Calculated properties

Calculations on K3MnH5 [I4/mcm] with r²SCAN and HSE06 yield a static dielectric constant of 8.4. With r²SCAN, we obtain for rorisite (CaClF) [P4/nmm] a static dielectric constant of 9.8. Calculations on BaSn$_2$O$_3$ [Cmcm] with r²SCAN yield a static dielectric constant of 13.3. Calculations on PtGeSe$_3$ [C2/m] with r²SCAN and r²SCAN+rVV10 yield a static dielectric constant of 9.5. Calculations on InAl$_2$As$_3$ [Cc] with r²SCAN and r²SCAN+rVV10 yield a static dielectric constant of 11.5. With r²SCAN+U+rVV10 and HSE06, we obtain for VW$_2$Se$_2$S$_4$ [P3m1] a static dielectric constant of 11.7. Calculations on β-MgMoO4 [C2/m] with r²SCAN yield a static dielectric constant of 7.1. Experiment gives it a static permittivity of 7.07 (ceramic, at microwave frequency). Calculations on Li4GeO4 [Cmcm] with r²SCAN yield a static dielectric constant of 6.8. Measurements on it find a static permittivity of 6.99 (powder, Hakki-Coleman microwave resonator). Calculations on Li$_3$CeSb$_2$ [P$\bar{3}$m1] with r²SCAN and HSE06 yield a static dielectric constant of 24.6. Calculations on LaCr$_3$(BO$_3$)$_4$ [R32] with r²SCAN+U and HSE06 yield a static dielectric constant of 13.4. Calculations on C$_6$H$_{12}$CaO$_{14}$P$_2$ [P$\bar{1}$] with r²SCAN and r²SCAN+rVV10 yield a static dielectric constant of 4.8. With r²SCAN+U and HSE06, we obtain for MnGaTaO6 [P42nm] a static dielectric constant of 24.2. With r²SCAN+rVV10 and HSE06, we obtain for V$_2$P$_4$S$_{13}$ [P$\bar{1}$] a static dielectric constant of 6.8. With r²SCAN and r²SCAN+rVV10, we obtain for Sr$_{12}$Bi$_4$PN$_3$ [Im$\bar{3}$m] (remark: has imaginary modes) a static dielectric constant of 37.2. Calculations on Sr$_3$In$_2$P$_4$ [Pnnm] with r²SCAN and r²SCAN+rVV10 yield a static dielectric constant of 15.7. Calculations on cubic spinel CdIn$_2$O$_4$ with r²SCAN yield a static dielectric constant of 10.3. Calculations on Ba$_3$ScRhO$_6$ [R$\bar{3}$c] with r²SCAN yield a static dielectric constant of 15.1. With r²SCAN, we obtain for NZP-type SrZr$_4$(PO$_4$)$_6$ a static dielectric constant of 10.9. With r²SCAN, we obtain for PbReO$_4$Cl [Pmn2$_1$] a static dielectric constant of 22.2. Calculations on Ge$_3$F$_8$ [P2$_1$/c] with r²SCAN and r²SCAN+rVV10 yield a static dielectric constant of 19.2. With r²SCAN, we obtain for CaBi$_4$O$_9$ [P2/c] a static dielectric constant of 25.5. With r²SCAN and r²SCAN+rVV10, we obtain for Cs$_2$HgO$_2$ [I4/mmm] a static dielectric constant of 7.3. With r²SCAN+U and HSE06, we obtain for MnSn(PO$_4$)$_2$ [P2$_1$/m] a static dielectric constant of 7.1. Calculations on ZrVO4 [I41/a] with r²SCAN+U and HSE06 yield a static dielectric constant of 33.6.